NbW2MoS8 (P3m1) (-0.8% biaxial strain in the (0001) plane) was studied in GFN1-xTB (tight binding), where its theoretical bandgap equals 0.00 eV.
Within PBEsol, GeBiSbTe₄ (C2/m) (remark: doubtful: the average over energy may be far from the value at the Fermi level itself, and can even change the other way) is found to have an average DOS within approximately ±0.4 eV of the Fermi level of 0.434 states/eV per atom.
Mg2CdCaSe4 (Cm) was studied in r²SCAN, where its D_calc equals 3.693 g/cm3, its average nearest-neighbor distance equals 2.613 Å, its a equals 16.02 Å, its b-axis length equals 4.355 Å, its c-axis lattice parameter equals 7.511 Å and its lattice angle β of the conventional cell equals 117.5 degrees.
Within rSCAN, CdZn2O3 (Cm) is found to have a theoretical E_g^dir of 0.646 eV.
Within LDA, a 2D form of MnPTe₃ is found to have an a of 6.580 Å, an average nearest-neighbor distance of 2.483 Å, a vertical distance between the top and bottom atoms of 3.078 Å, a shortest Mn–neighbor distance in the first coordination shell of 2.564 Å and a longest Mn–X distance (X = first-shell neighbor) of 2.564 Å.
Within HSE06@PBE, α-B (R3̄m) (+1.5% uniaxial deformation along [11̄00]) is found to have a theoretical bandgap of 2.10 eV. When unstrained B (phase not stated) is measured, the band gap is 1.5 eV (0 K).
Within PW91, a 2D form of HfSeTe (remark: doubtful) is found to have a conduction band minimum below the vacuum level of 5.26 eV.
Within LDA, Cu₂MnSnO₄ (I4̄2m) (remark: doubtful) is found to have an average DOS within approximately ±0.2 eV of the Fermi level of 0.367 states/eV per atom and a degree of spin polarisation around E_F of 66.46 %.
Cs₃TaNb₂O₉ (Cmmm) was studied in PBEsol, where its average volume per atom equals 13.8 Å^3/atom.
Within r²SCAN+D3(BJ), SeS (P1) (P1 ordering, 33% unlike pairs) (remark: doubtful: it includes the strain energy of another functional's geometry) is found to have an energy per atom referenced to the C2-ordered phase with 100% unlike pairs of -17.25 meV/atom.
delafossite YCuO2 (R-3m) (+1% uniaxial strain along [0001]) was studied in PBE, where its frequency of the lowest Γ-point optical mode (negative values denote imaginary frequencies) equals 121.2 cm-1.
Within PBE, LaYTa2O8 (P2) (+1% uniaxial strain along [010]) is found to have a hole effective mass (harmonic mean over directions) of 2.387 m0.
ordered Mg₀.₅Zn₀.₅O (Pmn2₁) (-1% uniaxial deformation along [010]) was studied in PBE, where its a equals 3.315 Å, its b-axis length equals 5.617 Å, its c-axis lattice parameter equals 5.257 Å, its D_calc equals 4.128 g/cm3, its average nearest-neighbor distance equals 1.987 Å and its shortest O–neighbor distance in the first coordination shell equals 1.983 Å.
Within r²SCAN, LiZnPS4 (I-4) (at 0.5 GPa) (remark: without LO-TO splitting) is found to have a highest phonon wavenumber at q = 0 (without LO–TO splitting) of 551 cm-1.
Within PBEsol, Cs2PdC2 (P-3m1) is found to have an average volume per atom of 28.2 Å^3/atom. When Cs2PdC2 (P-3m1) is measured, the volume is 29.02 Å³/atom (diffraction).
Co₂PdFe (P2₁/m) was studied in PBEsol, where its magnetic moment per atom equals 1.57 μ_B/atom.
HfVB2 (Pmn21) (+1.5% shear strain between [001] and [010]) was studied in PET-OMAD-S (machine-learned potential), where its E_strained − E_unstrained equals 1.289 meV/atom and its tangential stress equals 2.575 GPa.
W₄Cu₃ (Fmm2) was studied in PBE, where its ΔH_f equals 0.26 eV atom⁻¹.
CoNi₅O₆ (P3̄m1) was studied in PET-OMat-S (machine-learned potential), where its Voigt–Reuss–Hill shear modulus equals 87.99 GPa, its Hill-averaged Young's modulus equals 227.1 GPa, its c11 equals 294.3 GPa, its c12 equals 118.6 GPa, its c13 equals 127.0 GPa and its c33 equals 289.0 GPa.
Pb₂ZrSnO₆ (P4/mmm) was studied in PBEsol, where its theoretical bandgap equals 2.35 eV.
Mn6InGaN2 (P4/mmm) was studied in PBEsol, where its average DOS within approximately ±0.2 eV of the Fermi level equals 0.802 states/eV per atom, its degree of spin polarisation around E_F equals -31.31 % and its largest on-site spin moment equals 2.035 μB.
Within r²SCAN, CoAl₃ (Pm3̄m) (-1.5% uniaxial deformation along [111]) is found to have an average DOS within approximately ±0.2 eV of the Fermi level of 0.325 states/eV per atom, an E_strained − E_unstrained of 1.979 meV/atom and an applied uniaxial stress (σ > 0 for tension) of -3.324 GPa.
BaPbHf₂O₆ (Pmm2) was studied in MACE-MPA-0+D3(BJ) (machine-learned potential) (remark: without LO-TO splitting), where its highest phonon wavenumber at q = 0 (without LO–TO splitting) equals 730 cm-1.
Pt3CoGeSi3 (Pm) was studied in revTPSS, where its average DOS within approximately ±0.2 eV of the Fermi level equals 0.286 states/eV per atom.
zinc-blende ZnS (F-43m) (+1.5% biaxial strain in the (110) plane) was studied in Stillinger-Weber (force field), where its average volume per atom equals 20.0 Å^3/atom. Measurements on unstrained ZnS (F-43m) find a volume of 19.84 Å³/atom (diffraction).
BaFe₂PbO₆ (P4/mmm) ((001) biaxial strain, ε = -1.6%) was studied in PBE, where its theoretical bandgap equals 0.00 eV.
Within HSE06, CoZnTe₂ (P4̄m2) is found to have a magnetic moment per atom of 0.00 μ_B/atom.
ordered Pt₂Ge₀.₂₅Si₀.₇₅ (Imm2) (4 GPa) was studied in PBEsol, where its average volume per atom equals 14.7 Å^3/atom.
BaZrS₃ (P6₃/mmc) was studied in PBEsol, where its ΔH_f equals -1.83 eV atom⁻¹.
TiWS₂Te₂ (P3m1) was studied in PBEsol, where its theoretical bandgap equals 0.00 eV.
Within HSE06, ScSbSe₂Te (R3m) is found to have a theoretical bandgap of 0.74 eV.
Within PBE, cubic ZrO₂ (Fm3̄m) (4 GPa) is found to have an average volume per atom of 11.0 Å^3/atom. Experimentally, ZrO2 (Fm-3m) at ambient pressure has a volume of 11.34 Å³/atom (diffraction).